Calculated properties

Within BEEF-vdW, with its ensemble's spread, NaI (Fm-3m) is found to have a formation energy of -1.32 eV per atom. When it is measured, the formation enthalpy is -287.8 kJ/mol, or -1.491 eV/atom (298 K).

Within SCAN, Zn₂MoO₇Te (P2₁) is found to have a volume of 14.0 A^3/atom. Experimentally, it has a volume of 14.14 Å³/atom (293 K, diffraction).

orthorhombic HfPbO₃ (Pbam) was studied in LDA, where its volume equals 13.5 A^3/atom. Experiment gives it a volume of 14.12 Å³/atom (diffraction).

Ta₂Tl₄S₁₁ (P-1) was studied in AM05, where its lattice constant a equals 8.064 Å, its cell parameter along the b axis equals 9.065 Å, its cell length c equals 13.226 Å, its unit cell angle ∠(b, c) equals 72.58 degrees, its lattice angle β equals 89.31 degrees and its lattice angle γ equals 84.87 degrees.

W was studied in HSE06, where its isotropic modulus of rigidity equals 181 GPa, its isotropic modulus of elasticity E equals 460 GPa, its Poisson's ratio (polycrystalline average) equals 0.272, its second-order elastic constant C11 equals 596 GPa, its second-order elastic constant C12 equals 206 GPa and its second-order elastic constant C13 equals 206 GPa. Measurements on it find a shear modulus of 152 GPa (single crystal, same in all crystal directions), a Young's modulus of 410 GPa (bcc, 293 K), a Poisson's ratio of 0.29 (wire), a C11 of 501 GPa (bcc) and a C12 of 198 GPa (cubic, single crystal, 293 K).

Within PBE0, bowieite (Rh₂S₃) (at the r2SCAN geometry) is found to have a computed bandgap of 1.81 eV. In the lab, Rh2S3 (Pbcn) shows a band gap of 0.8 eV (orthorhombic, thermal gap).

alpha-As2Te3 (C2/m) was studied in HSE06+D3, where its volume equals 26.6 A^3/atom. In experiments on As2Te3 (C2/m), the volume is 28.25 Å³/atom (diffraction).

rhombohedral Bi₂Te₃ (R-3m) was studied in SCAN, where its lattice constant a equals 4.402 Å and its cell length c equals 32.038 Å. Experiment gives Bi2Te3 (R-3m) a = 4.395, c = 30.44 Å (tellurobismutite).

Within PBE+D3, CeCoIn5 (P4/mmm) is found to have an isotropic modulus of rigidity of 45.0 GPa, an isotropic modulus of elasticity E of 112 GPa, a Poisson's ratio (polycrystalline average) of 0.248, a second-order elastic constant C11 of 136 GPa, a second-order elastic constant C12 of 39.6 GPa and a second-order elastic constant C13 of 45.7 GPa.

Within PBE+D3, ThCr2Si2-type Pd₂LaAs₂ is found to have a volume of 19.1 A^3/atom.

orthorhombic Mo₂C was studied in optB88-vdW, where its formation energy equals -0.15 eV per atom. Experiment gives it a formation enthalpy of -52.3 kJ/mol (orthorhombic, 298 K).

Within BLYP, cubic double perovskite TaYbBa₂O₆ is found to have a computed bandgap of 0.00 eV.

FeSb2O4 (P42/mbc) was studied in LAK, where its formation energy equals -1.44 eV per atom.

gamma-CuI (F-43m) was studied in rVV10, where its bulk modulus K equals 42 GPa. Experimentally, it has a bulk modulus of 36.6 GPa (powder, high-pressure neutron diffraction).

Within HSE06+D3, B1 LaTe is found to have a volume of 31.8 A^3/atom. In experiments on it, the volume is 33.32 Å³/atom (diffraction).

SnBa₂CsS₄Cl (P2₁/c) (at the r2SCAN+rVV10 geometry) was studied in G0W0 and the Bethe-Salpeter equation, for the lowest exciton, which may be dark or indirect, where its computed optical gap equals 3.78 eV. In experiments on SnBa2CsS4Cl (α, monoclinic), the band gap is 2.6 eV.

titanite-type CaSi₂O₅ (C2/c) was studied in r²SCAN, where its computed minimum direct band gap equals 6.06 eV.

Within GGA-PBEsol, V₂FeO₄ (Fd-3m) is found to have a volume of 10.2 A^3/atom. Experimentally, it has a volume of 10.79 Å³/atom (diffraction).

Cd₄As₂I₃ (Pa-3) (at the r2SCAN+rVV10 geometry) was studied in HSE06, where its computed bandgap equals 2.21 eV.

Within HSE06+D3, kagome Sn₂Fe₃ is found to have a formation energy of -0.06 eV per atom.

Within LDA, PbBrF (P4/nmm) is found to have an isotropic modulus of rigidity of 21.6 GPa, an isotropic modulus of elasticity E of 57.6 GPa, a Poisson's ratio (polycrystalline average) of 0.333, a second-order elastic constant C11 of 90.1 GPa, a second-order elastic constant C12 of 50.5 GPa and a second-order elastic constant C13 of 47.4 GPa.

foordite (Nb₂SnO₆) was studied in r²SCAN+D3, where its formation energy equals -2.60 eV per atom.

Within HSE06+D3, Al₂Be₃Si₆O₁₈ (P6/mcc) is found to have a lattice constant a of 9.182 Å and a cell length c of 9.157 Å. Experimentally, Al2Be3Si6O18 (P6/mcc) has a = 9.215, c = 9.192 Å (beryl, 298 K, X-ray diffraction).

chalcopyrite GaAgS₂ was studied in PBE+D3, where its volume equals 21.3 A^3/atom. Experiment gives GaAgS2 (I-42d) a volume of 21.30 Å³/atom (diffraction).

Within optB88-vdW, L12 Rh₃Ta is found to have a formation energy of -0.61 eV per atom.

Ba2HgS5 (Pnma) was studied in optB88-vdW, where its lattice constant a equals 12.239 Å, its cell parameter along the b axis equals 8.653 Å and its cell length c equals 8.372 Å. In experiments on it, a = 12.19, b = 8.677, c = 8.371 Å (293 K, diffraction, on the paper's own axes).

Within r²SCANh, defect stannite In₂HgTe₄ (at the r2SCAN+rVV10 geometry) is found to have a computed bandgap of 1.33 eV. Experimentally, it has a band gap of 0.9 eV (defect stannite, single crystal, 300 K, direct, E perpendicular to c, electroreflectance).

K₄Si₂₃ clathrate was studied in LAK, where its volume equals 20.3 A^3/atom. In experiments on it, the volume is 20.24 Å³/atom (diffraction).

Within OFR2, AlN (F-43m) is found to have a volume of 10.5 A^3/atom. Experimentally, AlN (P63mc) has a volume of 10.43 Å³/atom (diffraction).

ZnCs₂Ge₃S₈ (P2₁/c) was studied in r²SCAN-L (remark: it relaxed far from the starting structure), where its volume equals 28.4 A^3/atom. When ZnCs2Ge3S8 (P21/c) is measured, the volume is 27.55 Å³/atom (293 K, diffraction).

Within LAK, chalcopyrite CdGeAs₂ is found to have an isotropic modulus of rigidity of 28.2 GPa, an isotropic modulus of elasticity E of 72.2 GPa, a Poisson's ratio (polycrystalline average) of 0.280, a second-order elastic constant C11 of 81.5 GPa, a second-order elastic constant C12 of 42.8 GPa and a second-order elastic constant C13 of 42.8 GPa. When CdGeAs2 (I-42d) is measured, the shear modulus is 28 GPa, the Young's modulus is 74 GPa, the Poisson's ratio is 0.315, the C11 is 98 GPa (single crystal), the C12 is 59.6 GPa (chalcopyrite, single crystal, 290 K, ultrasonic wave velocity) and the C13 is 59.7 GPa (tetragonal, single crystal, 298 K).

Within MS2, Mg2Pb (Fm-3m) is found to have a bulk modulus K of 40 GPa. In experiments on it, the bulk modulus is 38.6 GPa (Voigt average from measured stiffnesses).